With DFT-r2SCAN, we obtain for SrIr<sub>2</sub>B<sub>2</sub> [Fddd, #70] a V/N of 15.3 Å3/atom. In experiments on SrIr2B2 (Fddd), the volume is 15.19 Å³/atom (diffraction).